Crystal; Space group; Case; Method; Volume [Å³/atom]; lab value
Ag4AuSn; C2, No. 5; -3.6% [001] uniaxial strain; GGA-PBEsol; 17.5; -
Hg6S5Se; P31m, No. 157; -; Stillinger-Weber (force field); 25.6; -
indium(II) sulfide; Pnnm, No. 58; biaxial ε_∥ = -3%, (010) plane; r²SCAN; 23.7; unstrained InS (Pnnm): volume 23.29 Å³/atom (diffraction)
LuIrCoIn; Imm2, No. 44; -; GGA-PBEsol; 16.4; -